compound & space group & functional & remark & computed bandgap [eV] & experiment \\
\hline
BaNi$_2$AsP & P4/nmm, no. 129 & r²SCAN & - & 0.00 & - \\
Cs$_3$K$_3$Pd$_2$Pt & P$\bar{6}$2m, no. 189 & GGA-PBE & - & 0.23 & - \\
MgScAlO$_4$ & R3m, no. 160 & HSE & - & 6.11 & - \\
CuCl & Cmme, no. 67 & HSE & - & 3.64 & CuCl (zincblende, F-43m): band gap = 3.4 eV \\
Cu$_3$Be$_2$F$_{13}$ & R$\bar{3}$, no. 148 & r²SCAN & - & 1.98 & - \\
Be$_3$B$_2$O$_3$N$_2$ & Cmc2$_1$, no. 36 & GGA-PBE & - & 6.42 & - \\
CoBr2Cl2 & P-3m1 & r2SCAN+rVV10 & - & 0.00 & - \\
RuPSe & P2$_1$/c, no. 14 & GGA-PBEsol & - & 0.31 & - \\
Rb$_2$CoPdF$_6$ & C2/m, no. 12 & r2SCAN+U & - & 1.29 & - \\
SrMg$_5$P$_4$ & P$\bar{3}$m1, no. 164 & LAK & - & 1.96 & - \\
ZrO$_2$ & P$\bar{3}$m1, no. 164 & HSE06+D3 & - & 5.55 & ZrO2 (P21/c): band gap = 5.5 eV \\
Ba$_2$Sr(PO$_4$)$_2$ & R3m, no. 160 & r2SCAN+rVV10 & - & 6.17 & - \\
BeScAlS$_4$ & Pnma, no. 62 & HSE06 with spin-orbit coupling & - & 2.57 & - \\
AgTmCa2Te4 & Cmmm, orthorhombic & HSEsol & 4f levels left out & 1.95 & - \\
ThGe$_2$O$_6$ & P$\bar{3}$1m, no. 162 & DD-r2SCANH with spin-orbit coupling & - & 7.39 & - \\
Cu2Pt3S4 & P21/c & HSE & - & 0.88 & - \\